NaHf2VF11 (C2/m): theory against experiment

Volume
- calculated, r²SCAN+U: 14.34 Å³/atom
- calculated, r2SCAN: 14.29 Å³/atom
- calculated, PBE: 14.84 Å³/atom
- expt.: 14.25 Å³/atom (diffraction)